NaClF (space group I4/mmm, #139), biaxial ε_∥ = +1.6%, (110) plane; HSE06; cell volume per atom 18.2 Å³ per atom
InAl2P2Sb (space group Cm); PBEsol; cell volume per atom 24.6 Å³ per atom
V-Cu-Sn compound VCuSn₂ (space group P4/mmm, #123); r2SCAN (remark: not the ground state; doubtful); cell volume per atom 17.7 Å³ per atom
NaCl-type mercury telluride, pressurized to 1 GPa; PBEsol; cell volume per atom 26.7 Å³ per atom [experiment: HgTe (F-43m) at ambient pressure: volume = 33.50 Å³/atom (diffraction)]
C₈H₁₈As₂O₄ (space group C2/m, #12), pressurized to 1 GPa; HSE06+D3; cell volume per atom 9.9 Å³ per atom
PdAuAl2 (space group P-3m1); PBEsol; cell volume per atom 17.2 Å³ per atom
In4AlN3As2 (space group Cm); PET-OMAD-S (machine-learned potential); cell volume per atom 18.4 Å³ per atom
BaGa2PbO6 (space group R-3); r2SCAN+D3(BJ); cell volume per atom 15.6 Å³ per atom
Pd3Cu2 (space group R-3m); MACE-MPA-0 (machine-learned potential); cell volume per atom 14.2 Å³ per atom
trigonal BaSi2 (space group P-3m1), +1.5% biaxial strain in the (11-20) plane; r2SCAN; cell volume per atom 26.1 Å³ per atom [experiment: unstrained BaSi2 (P-3m1): volume = 25.20 Å³/atom (diffraction)]
In-Sn-Cu compound InSnCu₂ (space group P-3m1, #164), 25% unlike-species pairs, P-3m1 ordering; PBEsol; cell volume per atom 18.2 Å³ per atom
Rh4AuCd3 (space group P4/mmm); PBEsol; cell volume per atom 15.9 Å³ per atom
Ag-Cu-In compound AgCu₂In₅ (space group Cm, #8); PBEsol; cell volume per atom 20.0 Å³ per atom
barium platinum bismuth oxide (BaPtBiO₆) (space group P312, #149); SevenNet-l3i5 (machine-learned potential); cell volume per atom 17.1 Å³ per atom
CO2 (space group Pbcn); r2SCAN+D3(BJ) (remark: doubtful: two programs disagree under rVV10); cell volume per atom 14.3 Å³ per atom [experiment: CO2 (Pa-3): volume = 14.82 Å³/atom (150 K, diffraction)]
LaBrClI (space group P-1); PBEsol; cell volume per atom 30.8 Å³ per atom
Fe2S3 (space group R-3c); PBEsol; cell volume per atom 13.2 Å³ per atom
NiAs-type IrSb; r2SCAN; cell volume per atom 19.5 Å³ per atom
In2Ge (space group Fm-3m); r2SCAN; cell volume per atom 26.5 Å³ per atom
PdCo₃GeSi₃ (space group R3, #146); PET-OMat-S (machine-learned potential); cell volume per atom 12.1 Å³ per atom
lanthanum arsenate (LaAsO₄) (space group I4₁/amd, #141), biaxial ε_∥ = -1%, (001) plane; HSE06; cell volume per atom 14.8 Å³ per atom
Y2CBrCl (space group Cm), Cm order; HSE06+D3; cell volume per atom 23.1 Å³ per atom
Bi₂SbS₄ (space group Imma, #74), -2% [100] uniaxial strain; PBEsol; cell volume per atom 25.8 Å³ per atom
lead manganese tungstate (Pb₂MnWO₆) (space group C2/m, #12); r2SCAN; cell volume per atom 13.2 Å³ per atom
C₁₀H₆Se₂ (space group P-1, #2); HSE06+D3; cell volume per atom 12.2 Å³ per atom [experiment: volume = 12.25 Å³/atom (298 K, diffraction)]
chromium molybdenum phosphide (CrMoP₂) (space group P-6m2, #187), 6% unlike-species pairs, P-6m2 ordering; PBEsol; cell volume per atom 13.1 Å³ per atom
RbLiGeF6 (space group P312); LDA; cell volume per atom 14.1 Å³ per atom
Zr-Ta-Fe compound ZrTa₂Fe₃ (space group P4/mmm, #123), ferromagnetic (100) planes stacked antiferromagnetically; BEEF-vdW; cell volume per atom 15.0 Å³ per atom
B2 NiTi (space group Pm-3m), at 16 GPa; WC; cell volume per atom 12.2 Å³ per atom [experiment: NiTi (P21/m) at ambient pressure: volume = 13.70 Å³/atom (diffraction)]
C14H12Cl6Si2 (space group P-1); r2SCAN+D3(BJ) (remark: doubtful: the cell isn't fully relaxed); cell volume per atom 13.1 Å³ per atom [experiment: volume = 13.78 Å³/atom (293 K, diffraction)]
hafnium molybdenum tungsten nitride (HfMoWN₃) (space group Imm2, #44), pressurized to 2.5 GPa; PET-OMat-S (machine-learned potential); cell volume per atom 11.2 Å³ per atom
Heusler Mn₂VAl; LDA; cell volume per atom 11.5 Å³ per atom